| formula | space group | case | experimental value | method | remark | result |
|---|---|---|---|---|---|---|
| TaIrO4 | No. 47 | - | - | r²SCAN | - | ρ_calc 10.64 g/cm^3; average nearest-neighbour interatomic distance 2.001 Å; lattice parameter along the a axis 3.129 Å; cell parameter along the b axis 6.581 Å; cell parameter along the c axis 6.625 Å; mean distance between the iridium site and the 6 closest atoms 2.035 Å |
| CaZn2Si2 | No. 129 | - | - | GGA-PBEsol | - | ρ_calc 4.275 g/cm^3; average nearest-neighbour interatomic distance 2.574 Å; lattice parameter along the a axis 4.126 Å; cell parameter along the c axis 10.36 Å; average first-shell bond length around the Si site 2.483 Å |
| WSTe | No. 160 | - | - | PBE+D3(BJ) | - | ρ_calc 9.345 g/cm^3; average nearest-neighbour interatomic distance 2.523 Å; lattice parameter along the a axis 3.324 Å; cell parameter along the c axis 19.13 Å; mean distance between the tungsten site and the 6 closest atoms 2.572 Å |
| HfZr2VO8 | No. 156 | - | - | rev-vdW-DF2 | - | ρ_calc 5.558 g/cm^3; average nearest-neighbour interatomic distance 2.075 Å; lattice parameter along the a axis 3.196 Å; cell parameter along the c axis 18.23 Å; mean distance between the oxygen site and the 3 closest atoms 2.075 Å |
| LaBiAl2O6 | P42/mcm | - | - | GGA-PBE | - | ρ_calc 7.461 g/cm^3; average nearest-neighbour interatomic distance 2.037 Å; lattice parameter along the a axis 5.367 Å; cell parameter along the c axis 7.692 Å |
| CuTl5Se8 | P-42m | - | - | GGA-PBEsol | - | ρ_calc 7.200 g/cm^3; average nearest-neighbour interatomic distance 2.571 Å; lattice parameter along the a axis 5.863 Å; cell parameter along the c axis 11.52 Å; mean distance between the thallium site and the 4 closest atoms 2.690 Å |
| pyrite-type CdSe2 | No. 205 | - | a = 6.615 Å | GGA-PBEsol | - | ρ_calc 6.201 g/cm^3; average nearest-neighbour interatomic distance 2.519 Å; lattice parameter along the a axis 6.616 Å; average first-shell bond length around the Se site 2.381 Å |
| Co3Ag3Sn2 | No. 25 | - | - | GGA-PBE | - | ρ_calc 9.333 g/cm^3; average nearest-neighbour interatomic distance 2.655 Å; lattice parameter along the a axis 4.482 Å; cell parameter along the b axis 5.737 Å; cell parameter along the c axis 5.105 Å; mean distance between the cobalt site and the 12 closest atoms 2.828 Å |
| rock-salt zirconium(III) nitride | - | +1.5% axial strain in the [001] direction | unstrained ZrN (cubic, Fm-3m): density 7.09 g/cm³ (298 K) | GGA-PBEsol | - | ρ_calc 7.324 g/cm^3; average nearest-neighbour interatomic distance 2.272 Å; distance from nitrogen to the closest atom in its first coordination shell 2.272 Å; longest N–X distance (X = first-shell neighbor) 2.311 Å; average transverse strain -0.235 % |
| GePt3S4 | Pmmm | - | - | LDA | - | ρ_calc 8.691 g/cm^3; average nearest-neighbour interatomic distance 2.311 Å; lattice parameter along the a axis 3.415 Å; cell parameter along the b axis 3.504 Å; cell parameter along the c axis 12.55 Å; mean distance between the germanium site and the 4 closest atoms 2.466 Å |
| CaF2-type cobalt disilicide | - | -3% isotropic strain within the (001) plane | unstrained CoSi2 (cubic, Fm-3m): density 4.94 g/cm³ (theoretical density) | GGA-PBEsol | - | ρ_calc 5.163 g/cm^3; average nearest-neighbour interatomic distance 2.293 Å; distance from silicon to the closest atom in its first coordination shell 2.293 Å; longest Si–X distance (X = first-shell neighbor) 2.293 Å; (001) out-of-plane strain 4.140 % |
| Ga2Se2Te | No. 166 | - | - | rVV10 | - | ρ_calc 5.687 g/cm^3; average nearest-neighbour interatomic distance 2.654 Å; lattice parameter along the a axis 3.864 Å; cell parameter along the c axis 28.79 Å; mean distance between the gallium site and the 6 closest atoms 2.805 Å |
| rhombohedral graphite (carbon) | No. 166 | relaxed from R-3m polymorph 1 | a = 2.46, c = 10.061 Å (rhombohedral graphite, hexagonal axes, X-ray diffraction); C (phase not stated): density 3.52 g/cm³ (single crystal, 298 K, listed as crystal) | rev-vdW-DF2 | - | ρ_calc 2.292 g/cm^3; average nearest-neighbour interatomic distance 1.423 Å; lattice parameter along the a axis 2.465 Å; cell parameter along the c axis 9.922 Å; minimum pair distance r_min around C sites 1.423 Å |
| V2Ti2S7Se | No. 156 | - | - | PBE+D3(BJ) | - | ρ_calc 3.996 g/cm^3; average nearest-neighbour interatomic distance 2.384 Å; lattice parameter along the a axis 3.280 Å; cell parameter along the c axis 22.34 Å; mean distance between the titanium site and the 6 closest atoms 2.392 Å |
| copper aluminium disulphide | No. 194 | - | CuAlS2 (I-42d): density 3.45 g/cm³ | GGA-PBEsol | - | ρ_calc 3.520 g/cm^3; average nearest-neighbour interatomic distance 2.191 Å; lattice parameter along the a axis 3.518 Å; cell parameter along the c axis 13.62 Å; mean distance between the aluminum site and the 6 closest atoms 2.402 Å |
| ordered AlSe0.625S0.375 | No. 6 | - | - | PBE+D3(BJ) | - | ρ_calc 3.126 g/cm^3; average nearest-neighbour interatomic distance 2.375 Å; lattice parameter along the a axis 6.335 Å; cell parameter along the b axis 3.661 Å; cell parameter along the c axis 16.19 Å; cell angle beta (conventional cell) 90.34 ° |
| ZnPb4SSe4 | No. 107 | - | - | rev-vdW-DF2 | - | ρ_calc 7.590 g/cm^3; average nearest-neighbour interatomic distance 2.771 Å; lattice parameter along the a axis 4.284 Å; cell parameter along the c axis 29.62 Å; mean distance between the zinc site and the 2 closest atoms 2.545 Å |
| LiPbP | No. 131 | - | - | GGA-PBEsol | - | ρ_calc 5.373 g/cm^3; average nearest-neighbour interatomic distance 2.536 Å; lattice parameter along the a axis 4.697 Å; cell parameter along the c axis 6.866 Å; mean distance between the phosphorus site and the 2 closest atoms 2.349 Å |
| Li2MgSb | No. 123 | - | - | GGA-PBE | - | ρ_calc 3.369 g/cm^3; average nearest-neighbour interatomic distance 3.018 Å; lattice parameter along the a axis 4.268 Å; cell parameter along the c axis 4.328 Å; mean distance between the antimony site and the 12 closest atoms 3.032 Å |
| Ca2RuNbO6 | No. 87 | - | - | GGA-PBE | - | ρ_calc 5.072 g/cm^3; average nearest-neighbour interatomic distance 2.085 Å; lattice parameter along the a axis 5.512 Å; cell parameter along the c axis 7.977 Å; mean distance between the calcium site and the 12 closest atoms 2.792 Å |
| vanadium(IV) sulfide | No. 205 | - | - | PBE+D3(BJ) | - | ρ_calc 3.920 g/cm^3; average nearest-neighbour interatomic distance 2.264 Å; lattice parameter along the a axis 5.798 Å; minimum pair distance r_min around V sites 2.439 Å |
| Pd8In3Sb | P-6m2 | - | - | GGA-PBE | - | ρ_calc 10.58 g/cm^3; average nearest-neighbour interatomic distance 2.713 Å; lattice parameter along the a axis 4.577 Å; cell parameter along the c axis 11.40 Å; mean distance between the antimony site and the 11 closest atoms 2.862 Å |
| CoAg2Al3 | No. 156 | magnetic moments reversed on every other (0001) plane | - | GGA-PBEsol | - | ρ_calc 6.560 g/cm^3; average nearest-neighbour interatomic distance 2.629 Å |
| Ge3PbC4 | No. 156 | - | - | PBE+D3(BJ) | - | ρ_calc 6.103 g/cm^3; average nearest-neighbour interatomic distance 1.969 Å; lattice parameter along the a axis 3.278 Å; cell parameter along the c axis 13.83 Å; mean distance between the lead site and the 3 closest atoms 2.327 Å |
| InAs2AlN4 | No. 156 | - | - | GGA-PBE | - | ρ_calc 5.129 g/cm^3; average nearest-neighbour interatomic distance 2.019 Å; lattice parameter along the a axis 3.621 Å; cell parameter along the c axis 9.911 Å; mean distance between the arsenic site and the 4 closest atoms 2.087 Å |
| Pb2NbTiO6 | No. 107 | - | - | GGA-PBEsol | - | ρ_calc 8.558 g/cm^3; average nearest-neighbour interatomic distance 2.122 Å; lattice parameter along the a axis 5.633 Å; cell parameter along the c axis 7.963 Å; mean distance between the niobium site and the 6 closest atoms 2.004 Å |
| CrNiPt2Cd2 | No. 160 | - | - | GGA-PBE | not the ground state | ρ_calc 10.24 g/cm^3; average nearest-neighbour interatomic distance 2.648 Å; lattice parameter along the a axis 4.363 Å; cell parameter along the c axis 21.41 Å; mean distance between the nickel site and the 10 closest atoms 2.906 Å |
| BaFCl | F-43m | - | BaFCl (tetragonal, P4/nmm): density 4.51 g/cm³ (291 K) | LDA | - | ρ_calc 4.197 g/cm^3; average nearest-neighbour interatomic distance 2.910 Å; lattice parameter along the a axis 6.720 Å; mean distance between the barium site and the 8 closest atoms 2.910 Å |
| YAl2 | Fd-3m | +0.5% biaxial strain in the (001) plane | unstrained YAl2 (Fd-3m): density 3.933 g/cm³ (X-ray density) | GGA-PBEsol | - | ρ_calc 3.955 g/cm^3; average nearest-neighbour interatomic distance 2.921 Å; distance from aluminum to the closest atom in its first coordination shell 2.765 Å; longest Al–X distance (X = first-shell neighbor) 2.774 Å; (001) out-of-plane strain -0.192 % |
| TaRuRhCo | No. 47 | - | - | GGA-PBEsol | - | ρ_calc 13.74 g/cm^3; average nearest-neighbour interatomic distance 2.653 Å; lattice parameter along the a axis 3.733 Å; cell parameter along the b axis 3.771 Å; cell parameter along the c axis 3.811 Å; mean distance between the rhodium site and the 12 closest atoms 2.667 Å |
| ordered Ga0.75Al0.25Sb | No. 9 | - | - | GGA-PBEsol | - | ρ_calc 5.237 g/cm^3; average nearest-neighbour interatomic distance 2.645 Å; lattice parameter along the a axis 8.628 Å; cell parameter along the b axis 14.95 Å; cell parameter along the c axis 8.317 Å; cell angle beta (conventional cell) 121.2 ° |
| PtGa4 | No. 69 | - | - | r²SCAN | - | ρ_calc 8.616 g/cm^3; average nearest-neighbour interatomic distance 2.545 Å; lattice parameter along the a axis 5.624 Å; cell parameter along the b axis 5.636 Å; cell parameter along the c axis 11.53 Å; mean distance between the gallium site and the 4 closest atoms 2.619 Å |